Calculated properties

We ran EAM (force field) on Ti3Pt (space group Pm-3n) (+3% shear strain between [001] and [110]) (remark: without LO-TO splitting) and found that its highest optical phonon frequency at Γ is 419 cm⁻¹. We ran r2SCAN on cubic Bi1 In4 Sb3 (space group P-43m, no. 215) (uniaxial [001] strain of +1.6%) and found that its V/N is 36 A^3/atom. When D022 VAl$_{3}$ (space group I4/mmm, no. 139) (uniaxial [100] strain of +0.8%) is calculated with HSE06, the minimum optical phonon frequency ω$_{min}$ at the Γ point (imaginary modes negative) is 226.5 cm⁻¹. We ran PET-OMAD-S (machine-learned potential) on rhombohedral Hg4 Mg3 S5 Se2 (space group R3m, no. 160) and found that its c$_{44}$ is 10.80 GPa, its ν$_{VRH}$ is 0.390, its longitudinal wave velocity of the polycrystalline aggregate is 3.561 km/s, its v$_{t}$ (polycrystal) is 1.515 km/s and its Debye temperature Θ$_{D}$ from the average sound velocity is 174.2 K. We ran SevenNet-0 (machine-learned potential) on rhombohedral Cd1 Hg3 S3 Se1 (space group R3m, no. 160) and found that its E$_{form}$ is -0.3 eV atom⁻¹. We ran MS1 on tetragonal B1 C2 Mg2 (space group I4/mmm, no. 139) (remark: doubtful: the cell and its end members may not have kept one structure) and found that its mixing energy relative to Mg$_{2}$C$_{3}$ and Mg$_{2}$B$_{3}$ in the C2/m structure is -160.2 meV atom⁻¹. When tetragonal B2 Co2 Ta1 (space group I4/mmm, no. 139) (under biaxial strain of -0.75% in the (110) plane) is calculated with HSE06, the V/N is 9 A^3/atom. We ran r2SCAN on rhombohedral Cd2 In1 O8 Sc3 (space group R-3m, no. 166) and found that its frequency of the highest optical mode at Γ in the computed cell is 627.6 cm⁻¹ and its mixing energy relative to CdIn$_{2}$O$_{4}$ and CdSc$_{2}$O$_{4}$ in the Fd-3m structure is 16.99 meV atom⁻¹. When tetragonal Au10 Co1 Ni1 (space group I4/mmm, no. 139) is calculated with PET-OMat-S (machine-learned potential) (remark: not the ground state; without LO-TO splitting), the highest optical phonon frequency at Γ is 198 cm⁻¹. We ran r2SCAN on rhombohedral Cr1 Hf2 Mn3 (space group R-3m, no. 166) ([1-100] axis strained by +1.5%, remaining dimensions unchanged) (remark: doubtful) and found that its calculated band gap is 0.0 eV. When trigonal Al3 N2 P1 (space group P31m, no. 157) is calculated with vdW-DF3-opt1, the calculated band gap is 1.3 eV. When tetragonal Cd1 Mg1 S4 Zn2 (space group I-42m, no. 121) is calculated with MACE-MPA-0+D3(BJ) (machine-learned potential), the shear modulus (VRH average) is 22.30 GPa, the VRH-averaged elastic modulus E is 60.42 GPa, the c$_{11}$ is 82.35 GPa, the c$_{12}$ is 60.69 GPa, the c$_{13}$ is 61.56 GPa and the c$_{33}$ is 91.98 GPa. When ZnO (space group R3m) (+4.5% uniaxial strain along [0001]) is calculated with r2SCAN, the V/N is 12 A^3/atom. In the lab, unstrained ZnO (P63mc) shows a volume of 11.80 Å³/atom (diffraction). When orthorhombic As2 Ca3 P1 Rb1 Zn1 (space group Pmm2, no. 25) is calculated with r2SCAN, the average electron effective mass is 0.25 m₀. We ran PBEsol on YScAlN3 (space group P3m1) (+2% uniaxial strain along [0001], other dimensions held) and found that its directionally averaged hole effective mass (harmonic mean) is 0.425 m₀, its E$_{strain}$ is 5.774 meV atom⁻¹ and its stress along the uniaxial loading direction (positive for tension) is 8.390 GPa. When tetragonal Rh1 Sc1 Zn2 (space group I4/mmm, no. 139) is calculated with PET-OMat-S (machine-learned potential), the shear modulus (VRH average) is 40.65 GPa, the VRH-averaged elastic modulus E is 109.0 GPa, the c$_{11}$ is 148.9 GPa, the c$_{12}$ is 121.7 GPa, the c$_{13}$ is 85.77 GPa and the c$_{33}$ is 144.8 GPa. We ran rev-vdW-DF2 on tetragonal Al3 Fe2 Mn1 (space group P4/mmm, no. 123) (P = 12 GPa) and found that its V/N is 11 A^3/atom. When orthorhombic Al2 B3 N5 (space group Imm2, no. 44) (under biaxial strain of +1% in the (001) plane) is calculated with HSE06, the calculated band gap is 4.5 eV. We ran MS1 on hexagonal Ir1 Na1 Te2 (space group P6$_{3}$/mmc, no. 194) (under biaxial strain of +1.5% in the (0001) plane) and found that its calculated band gap is 0.5 eV. When 4H-ZnS (uniaxial [11-20] strain of +1%) is calculated with PBEsol, the E$_{strain}$ is 0.557 meV atom⁻¹ and the stress along the uniaxial loading direction (positive for tension) is 0.931 GPa. When orthorhombic Al1 Lu1 Mg1 O4 (space group Imma, no. 74) is calculated with MACE-MPA-0 (machine-learned potential), the V/N is 12 A^3/atom. When zinc-blende AlAs (space group F-43m) (+1.5% shear strain between [001] and [110]) is calculated with MS2, the E$_{strain}$ is 0.927 meV atom⁻¹ and the shear stress component is 0.864 GPa. When RbAg2AuS2 (space group C2/m) (-1.6% biaxial strain in the (010) plane) is calculated with r2SCAN+rVV10, the E$_{strain}$ is 1.349 meV atom⁻¹ and the avg. in-plane stress (+ = tension) is -0.524 GPa. When orthorhombic Nb1 V1 (space group Cmmm, no. 65) is calculated with r2SCAN, the electronic density of states near the Fermi level (within about 0.2 eV) is 1.467 states/eV per atom and the average Fermi velocity is 4.274 10⁵ m/s.